First-principles data

Bi3O6Y (No. 121) by r2SCAN => V/N 16.9 Å³/atom
HfLa2NiO6 (No. 14) by r²SCAN+U => V/N 13.1 Å³/atom
K2Pd (Fm-3m) by r²SCAN+rVV10 => V/N 37.6 Å³/atom
Au2Hg2Pd9Sb2Sn (No. 65) by r2SCAN => V/N 17.9 Å³/atom
Ca7Al4Ge6 (Cmmm) by PBEsol => V/N 23.5 Å³/atom
Cr2GeO6 (No. 62) by r2SCAN => V/N 10.5 Å³/atom
Cl3GaNi12Te20 (No. 164) by r²SCAN+rVV10 => V/N 23.6 Å³/atom
Cs7Sc15S24 (P-31m) by r²SCAN+rVV10 => V/N 24.4 Å³/atom
AtCl15Mn16O48 (No. 6) by HSE06+D3 => V/N 17.9 Å³/atom
B2Cd2Rh5Si (No. 26) by r2SCAN => V/N 13.2 Å³/atom
C2LiO2TaZr2 (No. 166) by PBEsol => V/N 11.2 Å³/atom
SnGeClF3 (P213) by r²SCAN+rVV10 => V/N 18.6 Å³/atom
Cu3ZnRuIr3Te16 (R-3) by r²SCAN+rVV10 => V/N 23.5 Å³/atom
ordered Ga0.5Al1.5O3 (No. 7) by r2SCAN => V/N 8.8 Å³/atom
Sc2Ge2O7 (Fd-3m) by r2SCAN => V/N 10.1 Å³/atom
ordered Cd0.25Zn0.75S (No. 31) by r²SCAN+rVV10 => V/N 20.6 Å³/atom
As2Cu5 (No. 166) by PBEsol => V/N 14.0 Å³/atom; vs lab value: As2Cu5 (Ibam): volume 13.57 Å³/atom (diffraction)
Zr2Si3Sb (Cmcm) by r2SCAN => V/N 18.5 Å³/atom
Ba2Ge3Pt3 (No. 193) by r²SCAN+rVV10 => V/N 26.6 Å³/atom
Ti4Cu2O (Fd-3m) by r2SCAN => V/N 13.2 Å³/atom; vs lab value: volume 13.35 Å³/atom (diffraction)
Ir5Na2Si5Th2 (No. 129) by r2SCAN => V/N 19.2 Å³/atom
Au6PbSn (P4/nmm) by r²SCAN+rVV10 => V/N 19.9 Å³/atom
AuO8TaV2 (No. 12) by r²SCAN+U => V/N 18.3 Å³/atom
ordered Bi2Te0.5Se2.5 (No. 166) by r²SCAN+rVV10 => V/N 30.2 Å³/atom